{"compound": "β-nickel monoaluminide", "method": "optB88-vdW", "B_0 [GPa]": 161, "observed": "bulk modulus = 158 GPa"}
{"compound": "lead hexaferrite (PbFe12O19)", "method": "BLYP", "Fe spin moment [μB]": 3.56, "O spin moment [μB]": 0.42}
{"compound": "α-molybdenum disilicide", "method": "BEEF-vdW", "atomic volume [Å³/atom]": 13.5, "observed": "volume = 13.42 Å³/atom (diffraction)"}
{"compound": "filled skutterudite PrRu4P12", "method": "BLYP", "G (polycrystalline average) [GPa]": 91.9, "Young's modulus (isotropic average) [GPa]": 225, "Poisson coefficient ν in the isotropic approximation": 0.223, "elastic stiffness constant C11 [GPa]": 252, "elastic stiffness constant C12 [GPa]": 76.5, "elastic stiffness constant C13 [GPa]": 76.5}
{"compound": "ZnTe", "space_group": "F-43m", "method": "r2SCAN+D3", "cell length a [Å]": 6.078, "observed": "a = 6.104 Å (300 K)"}
{"compound": "PdGa", "space_group": "#198", "method": "DFT-PBEsol", "atomic volume [Å³/atom]": 14.5, "observed": "volume = 14.68 Å³/atom (295 K, diffraction)"}
{"compound": "Heusler Pd2ZrAl", "method": "DFT-PBEsol", "atomic volume [Å³/atom]": 16.3}
{"compound": "silver orthoperiodate", "space_group": "#167", "method": "hybrid DFT (HSE06)", "calculated direct band gap [eV]": 1.20, "observed": "band gap = 1.4 eV (optical)"}
{"compound": "hcp hafnium", "space_group": "#194", "method": "HSE06+D3", "elastic stiffness constant C33 [GPa]": 226, "elastic stiffness constant C44 [GPa]": 78.3, "elastic stiffness constant C66 [GPa]": 73.6, "observed": "C33 = 197 GPa (hexagonal, single crystal, 298 K), C44 = 55.7 GPa, C66 = 55.1 GPa (hcp, single crystal, 173 K, contains 4.1 mass% Zr)"}
{"compound": "tetragonal Mn2Sb", "space_group": "P4/nmm", "method": "rVV10", "Mn spin moment [μB]": 3.16, "observed": "ordered moment = 2.13 μB (Cu2Sb type, for Mn, M(I) site)"}
{"compound": "CaPtO3", "space_group": "#63", "method": "rVV10", "cell length a [Å]": 3.198, "cell parameter along the b axis [Å]": 9.982, "c lattice constant [Å]": 7.449, "observed": "a = 3.126, b = 9.92, c = 7.351 Å (on the paper's own axes)"}
{"compound": "zircon-type thulium orthophosphate", "method": "HSE06+D3", "highest Γ-point phonon frequency including LO-TO splitting [cm-1]": 1228}